## rock-salt stannous telluride(001) surface, film thickness 9.4 Å
HSEsol results
ionization energy: 4.32 eV

## ordered Sn0.25Ge0.75Te0.125S0.125Se0.75 (space group Cm, no. 8)
PBE+rVV10L results
remark: doubtful: it includes the strain energy of another functional's geometry
formation energy per atom: -0.28 eV/atom

## SrTiO3 (strontium titanium trioxide) (space group P6_3/mmc, no. 194), neutral oxygen vacancy (6-fold site), 30-atom cell, μi = μi(pure element)
r2SCAN results
remark: doubtful: it includes the strain energy of another functional's geometry
E_form: 5.52 eV

## anatase hafnium(IV) oxide, neutral oxygen vacancy, O-rich case, periodic cell with 30 atoms
PBEsol results
remark: doubtful
E_form: 6.83 eV

## Ba2OS(11-20) surface (space group P3m1, no. 156), film thickness 6.9 Å
PBE results
calculated lowest direct band-gap energy E_dir: 2.055 eV

## ordered Ga0.5Al0.5Sb(11-20) surface (space group R3m, no. 160), film thickness 10.9 Å
PET-OMAD-S+D3(BJ) (machine-learned potential) results
E_surf: 0.82 J/m2

## Pt2InAs (space group Pmn2_1, no. 31)
LDA results
B0: 161 GPa

## 3R-moly disulfide, ultrathin sheet, N = 5 layers
PBE+D3(BJ) results
remark: doubtful
electron affinity: 4.54 eV
measured: MoS2 (P63/mmc): electron affinity 4 eV

## AlBN2 (space group R3m, no. 160), neutral nitrogen vacancy (next to 1 Al and 3 B), 28-atom cell, μi = μi(pure element)
MACE-MPA-0 (machine-learned potential) results
E_form: 3.58 eV

## orthorhombic magnesium silicon nitride(010) surface, film thickness 6.5 Å
PBE+D3(BJ) results
calculated lowest direct band-gap energy E_dir: 3.022 eV
measured: MgSiN2 (Pna21): smallest direct gap 6.35 eV (film, optical transmittance)

## NiPd3GeSi3 (space group Pm, no. 6)
PET-OMat-S (machine-learned potential) results
formation energy per atom: -0.46 eV/atom

## ordered GaTe0.5Se0.5 (space group P-3m1, no. 164), ultrathin sheet, N = 3 layers
PBE+D4 results
CBM effective mass: 0.13 m₀